DFT results

GGA-PBEsol run on VPbO2 in R-3m finished: softest optical mode frequency at q = 0 (negative if unstable) = 31.11 cm⁻¹
AM05 run on PdAl2 in P-62m finished: average volume per atom = 14.9 Å³ per atom
LAK run on InZn2Sn in Fm-3m finished: E_f = 0.27 eV atom⁻¹
MGGAC run on Ga5SbAs4 in I-4 (remark: doubtful) finished: CBM effective mass = 0.09 m0
r²SCAN run on BaCu2O2 in I41/amd, +4.5% shear strain between [100] and [001] finished: calculated direct band gap = 1.552 eV
GGA-PBEsol run on LaLiZn2Al in Imm2 finished: E_f = -0.22 eV atom⁻¹
WC run on potassium azide (KN3) in R-3m finished: c13 = 16.10 GPa, c33 = 48.41 GPa, c44 = 2.71 GPa, isotropic Poisson ratio (VRH) = 0.384, polycrystalline longitudinal sound velocity = 3.823 km/s, transverse sound velocity v_t of the polycrystalline aggregate = 1.657 km/s
r2SCAN+D3(BJ) run on TiSn3S3Se5 in P3m1, +0.8% uniaxial strain parallel to [1-100] (remark: doubtful) finished: calculated direct band gap = 0.565 eV
PET-OMat-S (machine-learned potential) run on Ca2CuGa in Fm-3m finished: softest optical mode frequency at q = 0 (negative if unstable) = 63.67 cm⁻¹
r²SCAN run on ZrSi2 in P21/m finished: cell parameter a = 3.688 Å, length of lattice vector b = 3.668 Å, c = 7.654 Å, ρ = 4.870 g cm⁻³, mean NN distance = 2.570 Å, mean Si–neighbor distance (8 nearest neighbors) = 2.708 Å [expt.: ZrSi2 (orthorhombic, Cmcm): density = 4860 kg/m³, or 4.86 g/cm³]
HSE run on TiAg2 in P6/mmm finished: DOS within ~0.2 eV of E_F = 0.539 states/eV per atom, average Fermi velocity = 6.095 10⁵ m/s
rVV10 run on BiSbTe3 in C2/m finished: highest Γ-point phonon frequency of the simulation cell = 149.0 cm⁻¹, mixing energy relative to Sb2Te3 and Bi2Te3 in the P-3m1 structure = 1.051 meV/atom
GGA-PBEsol run on ScSbO4 in Cmmm, -2% isotropic strain within the (010) plane finished: average volume per atom = 11.5 Å³ per atom
HSE run on HgBeZnTe3 in P3m1 finished: calculated direct band gap = 1.437 eV, hole eff. mass (directional harmonic avg.) = 0.252 m0
OFR2 run on Cu3AsS4 in P-43m finished: average volume per atom = 18.1 Å³ per atom [expt.: Cu3AsS4 (Pmn21): volume = 18.37 Å³/atom (diffraction)]
r²SCAN run on AgAcPb2Se4 in I4/mmm, on the lattice of NaAcPb2Se4 (remark: without LO-TO splitting) finished: top zone-centre optical mode = 153 cm⁻¹
r²SCAN run on NaLaHf2O6 in R3 finished: highest Γ-point phonon frequency of the simulation cell = 813.9 cm⁻¹
r²SCAN run on InSbF6 in C2/m, +1.5% shear strain between [100] and [010] finished: ε_s = 9.7
PET-MAD-S 1.6 (machine-learned potential) run on MgAg2SnSe4 in P-42m, +3% uniaxial strain along [001], other dimensions held finished: softest optical mode frequency at q = 0 (negative if unstable) = 39.39 cm⁻¹
r2SCAN+D3(BJ) run on A15 Zr3Au in Pm-3n finished: DOS within ~0.4 eV of E_F = 0.931 states/eV per atom
r²SCAN run on CdHgZnTe3 in Pmm2 (remark: without LO-TO splitting) finished: top zone-centre optical mode = 179 cm⁻¹
LC-ωPBE run on barium cyanamide (BaCN2) in R-3m, +0.5% isotropic strain within the (0001) plane finished: calculated band gap = 9.15 eV
PBE0 run on Ge2SiN4 in Imma finished: calculated band gap = 4.41 eV
SOGGA11 run on LiBSe2 in I-42d finished: calculated direct band gap = 1.500 eV